{"compound": "O6 Pb1 Ru1 Te1", "space_group": "P312", "system": "+1% biaxial strain in the (0001) plane", "method": "PBEsol", "atomic volume [Å³/atom]": 14.3}
{"compound": "Ge2 Ni3 Pt3 Si1", "space_group": "P-62m", "method": "PBEsol", "DOS within ~0.2 eV of EF [states/eV per atom]": 0.286, "polycrystalline shear modulus in the Voigt-Reuss-Hill approximation [GPa]": 60.19, "Hill-averaged Young's modulus [GPa]": 165.0, "C11 [GPa]": 283.0, "C12 [GPa]": 168.4, "C13 [GPa]": 190.4}
{"compound": "Au5 La1 Zn1", "space_group": "I-4m2", "method": "HSE06", "DOS within ~0.2 eV of EF [states/eV per atom]": 0.314}
{"compound": "Al1 Mo1 W2", "space_group": "P4_2/mmc", "method": "SCAN", "DOS within ~0.2 eV of EF [states/eV per atom]": 0.421}
{"compound": "Ni1 Pt1 W2", "space_group": "Pmmm", "method": "optB88-vdW", "DOS within ~0.2 eV of EF [states/eV per atom]": 0.800, "average band velocity magnitude at EF [10⁵ m/s]": 3.557}
{"compound": "Al1 Cl6 Cs2 Li1", "space_group": "P-3m1", "method": "PET-OMat-S (machine-learned potential)", "lowest zone-center optical phonon frequency (negative if imaginary) [1/cm]": 33.96}
{"compound": "L10 ZnPt", "method": "LDA", "atomic volume [Å³/atom]": 13.6, "experimental value": "volume 14.40 Å³/atom (diffraction)"}
{"compound": "ordered ScP0.25As0.75", "space_group": "Cmmm", "system": "-3% uniaxial strain along [010]", "method": "r2SCAN+SOC", "DOS within ~0.2 eV of EF [states/eV per atom]": 0.110, "E(ε) − E(0) [meV per atom]": 12.75, "applied uniaxial stress (σ > 0 for tension) [GPa]": -7.112}
{"compound": "ordered TlCd0.5Zn0.5F3", "space_group": "P4/mmm", "system": "at 6 GPa", "method": "PBEsol+U", "atomic volume [Å³/atom]": 14.4}
{"compound": "Y2Pd2O5", "space_group": "P42/m", "method": "r2SCAN+D3(BJ)-ATM", "electron band mass [mₑ]": 1.47}
{"compound": "ordered Na0.5Li0.5InO2", "space_group": "I-4", "method": "r2SCAN", "electron band mass [mₑ]": 0.33}
{"compound": "C1 Ge1 Si2", "space_group": "P6_3mc", "method": "LDA", "remark": "without LO-TO splitting", "highest phonon wavenumber at q = 0 (without LO–TO splitting) [1/cm]": 726}
{"compound": "Ga6 O12 Sr4 Te1", "space_group": "I-43m", "method": "HSE06", "crystal density [g cm⁻³]": 4.058, "average distance from each atom to its closest neighbor [Å]": 2.002, "cell parameter a [Å]": 9.622, "average nearest-neighbor distance at the 4-coordinate Ga site [Å]": 1.834}
{"compound": "Bi1 O4 Ta1", "space_group": "I4_1/a", "method": "r2SCAN+D3(BJ)", "mean electronic dielectric constant ε∞": 5.464, "zero-frequency electronic refractive index (directional average)": 2.337, "birefringence Δn (ne − no)": -0.095}
{"compound": "ordered SrScIn0.75Ga0.25", "space_group": "I4mm", "system": "+1% uniaxial strain along [110]", "method": "optPBE-vdW", "DOS within ~0.4 eV of EF [states/eV per atom]": 0.799, "E(ε) − E(0) [meV per atom]": 0.145, "applied uniaxial stress (σ > 0 for tension) [GPa]": 0.407}
{"compound": "Se1 Te2", "space_group": "R3m", "system": "-3% biaxial strain in the (0001) plane, other dimensions held", "method": "r2SCAN0", "computed Eg^dir [eV]": 1.711}
{"compound": "ordered Mg0.5Zn0.5SnAs2", "space_group": "I-4", "method": "PBEsol", "atomic volume [Å³/atom]": 26.2}
{"compound": "ordered LaLuS2Te0.5Se0.5", "space_group": "C2", "method": "r2SCAN", "computed band gap [eV]": 2.28}
{"compound": "Be2 F3 I1", "space_group": "Cm", "method": "PET-MAD-S 1.6+D3(BJ) (machine-learned potential)", "formation energy per atom [eV atom⁻¹]": -2.69}
{"compound": "Be5 Zr1", "space_group": "P6/mmm", "method": "LDA", "DOS within ~0.2 eV of EF [states/eV per atom]": 0.289}
{"compound": "C1 Hf1 N3 Ti3", "space_group": "Pm-3m", "method": "PET-OMAD-S (machine-learned potential)", "remark": "without LO-TO splitting", "highest phonon wavenumber at q = 0 (without LO–TO splitting) [1/cm]": 613}
{"compound": "Cs1 Na1 S1", "space_group": "R-3m", "method": "PBEsol", "incompressibility [GPa]": 14}
{"compound": "Sb1 Sc1 Se1 Te2", "space_group": "C2/m", "method": "r2SCAN+rVV10", "directional harmonic mean hole mass ⟨1/mh*⟩⁻¹ [mₑ]": 0.392}
{"compound": "Al6 As2 P1 Sb3", "space_group": "P3m1", "method": "r2SCAN+D4", "computed Eg^dir [eV]": 0.908}